Computed values

Within r2SCAN, Cs3La3Te2S4 (P1) is found to have a formation energy of -2.01 eV per atom. Within HSE06, TaAuZn2 (Fm-3m) is found to have a calculated band gap of 0.00 eV. MgMoSe4 (C2/c) was studied in r2SCAN, where its density of states within about 0.4 eV of the Fermi level equals 0.333 states/eV per atom. Within PBEsol, MgScTa (I4mm) is found to have a resistivity at 300 K of 50.3 μΩ cm. Within rigid-ion Morse (force field), Mg3Zn2O5 (C2/m) (-0.75% isotropic strain within the (010) plane) is found to have a lowest optical phonon at the zone centre (negative if imaginary) of 149.9 cm⁻¹. RbLiZnF6 (P312) (+1.5% axial strain in the [0001] direction) was studied in BEEF-vdW, where its volume equals 16.9 Å³ per atom. Within PET-OMat-S (machine-learned potential), Mn4Pd3Ni (P4/mmm) (remark: without LO-TO splitting) is found to have a highest zone-center phonon frequency of 228 cm⁻¹. Cr3Co6InGa2 (Immm) was studied in SevenNet-0 (machine-learned potential), where its volume equals 12.3 Å³ per atom. FeSi-type RuSi (P213) was studied in WC, where its volume equals 13.0 Å³ per atom. TiAg (Pm-3m) was studied in GW (G0W0 from PBEsol), where its calculated band gap equals 0.00 eV. CaZn3Au4 (P4/mmm) was studied in LDA, where its density of states within about 0.2 eV of the Fermi level equals 0.311 states/eV per atom. Within PBEsol, half-Heusler TaPtGa is found to have a bulk modulus of 193 GPa. Within EAM (force field), TaAu (Cmcm) (remark: without LO-TO splitting) is found to have a highest zone-center phonon frequency of 121 cm⁻¹. Ba2ZnO2ClBr (I4mm) was studied in vdW-DF-C09, where its hole mass (harmonic mean over directions) equals 0.747 m_e. Within vdW-DF3-opt1, RbK4CuSb2 (R-3m) is found to have a hole mass (harmonic mean over directions) of 0.867 m_e. Within PBEsol, Zn3CdO2S2 (C2) (+2% isotropic strain within the (001) plane) is found to have an energy relative to the unstrained cell of 4.306 meV/atom and a mean in-plane stress, positive in tension of 2.131 GPa. Ti2MoZr6N3 (C2/m) was studied in PET-OMat-S (machine-learned potential), where its volume equals 16.9 Å³ per atom. AlSiP (P3m1) (-3% isotropic strain within the (0001) plane) was studied in PET-MAD-S 1.6+D3(BJ) (machine-learned potential), where its energy relative to the unstrained cell equals 22.90 meV/atom and its mean in-plane stress, positive in tension equals -6.391 GPa. Cr2IrRh (P4/mmm) was studied in r2SCAN (remark: doubtful: the cell and its end members may not have kept one structure), where its energy of mixing from CrRh and CrIr in the P4/mmm structure equals -5.851 meV/atom. SrZn3Ga (I4mm) was studied in r2SCAN, where its volume equals 20.1 Å³ per atom. antifluorite Li2Te (-1.5% isotropic strain within the (001) plane) was studied in r2SCAN+D3(BJ), where its lowest optical phonon at the zone centre (negative if imaginary) equals 275.3 cm⁻¹, its mean electronic relative permittivity equals 4.634, its long-wavelength refractive index (mean over directions) equals 2.153 and its birefringence (extraordinary less ordinary index) equals 0.011. Within r2SCAN+D4, CH4 (I-43m) (at 0.5 GPa) (remark: doubtful: the pseudopotential, basis or grid may have caused an error) is found to have a volume of 8.2 Å³ per atom. Sr3BiBr3 (Pm-3m) was studied in r2SCAN+SOC, where its hole mass (harmonic mean over directions) equals 0.270 m_e. Within SevenNet-l3i5 (machine-learned potential), Hf5Cd (P4/mmm) (+1% axial strain in the [100] direction) (remark: without LO-TO splitting) is found to have a highest zone-center phonon frequency of 128 cm⁻¹. Experimentally, Ta2C (P-3m1) has a volume of 13.77 Å³/atom (293 K, diffraction). Ta2C (P-31m) was studied in HSE06, where its volume equals 13.7 Å³ per atom. Y2Ir2Li (Immm) was studied in LAK (remark: doubtful: it includes the strain energy of another functional's geometry), where its formation energy equals -0.77 eV per atom. Within optPBE-vdW, Be2ZnCdS4 (Pm) is found to have an elastic Debye temperature of 400.7 K. Experiment gives TiSi2 (Fddd) a volume of 14.14 Å³/atom (diffraction). C49 TiSi2 (Cmcm) was studied in AM05, where its volume equals 13.9 Å³ per atom. Within TM, LaSc2InN (P4/mmm) is found to have a volume of 20.9 Å³ per atom. Within HSE06, MgCdSeTe (R3m) (using the MgZnSeTe cell parameters) is found to have a calculated band gap of 2.02 eV. Within EAM (force field), W8Pd (I4/mmm) is found to have a bulk modulus of 280 GPa. Within rVV10, CdSnS3 (R-3) (using the ZnSnS3 cell parameters) is found to have a calculated smallest direct gap of 0.467 eV.